DFT results

Q: What does DFT (LDA) give for NaMgP (P6$_3$mc, #186) (biaxial ε$_∥$ = +1.5%, (0001) plane)?
A: The wavenumber of the lowest-lying optical phonon at the Brillouin zone centre (negative if imaginary) is 64.29 cm⁻¹.

Task: estimate the DFT (PBE) result for C5Si3 (P3m1) (at 2 GPa).
Answer: calculated energy band gap 0.00 eV

Task: estimate the SevenNet-l3i5 (machine-learned potential) result for SnGeO4 (Cmmm) (remark: without LO-TO splitting).
Answer: highest optical phonon frequency at Γ 751 cm⁻¹

Q: What does DFT (PBEsol) give for K2S3 (Cmc21) (-3% biaxial strain in the (001) plane)?
A: The lattice parameter a is 6.949 Å, the unit-cell edge length b is 9.702 Å, the unit-cell parameter c is 7.510 Å, the theoretical density is 2.288 g/cm³, the mean distance to the closest neighbouring atom is 2.495 Å and the minimum first-shell distance around K is 3.010 Å.
When K2S3 (Cmc21) is measured, a = 7.309, b = 9.914, c = 7.473 Å (diffraction, on the paper's own axes). When unstrained K2S3 (Cmc21) is measured, the density is 2.14 g/cm³.